First-principles data

formula & symmetry & method & result & experiment \\
\hline
antiperovskite Sr$_{3}$SnO & Pm$\bar{3}$m & r2SCAN & density 4.825 g/cm^3; average distance from each atom to its closest neighbor 2.790 Å; unit cell dimension a 5.153 Å; average distance from Sr to its 2 nearest neighbors 2.576 Å & density = 4.78 g/cm³ (perovskite type), a = 5.139 Å (cubic antiperovskite, single crystal, literature diffraction value) \\
ordered TiTe$_{0.25}$S$_{0.25}$Se$_{1.5}$ & Pm & r2SCAN+D3(BJ) & density 5.051 g/cm^3; average distance from each atom to its closest neighbor 2.526 Å; unit cell dimension a 6.146 Å; unit-cell parameter b 3.533 Å; unit-cell parameter c 12.49 Å; interaxial angle β in the conventional cell 90.07 deg & - \\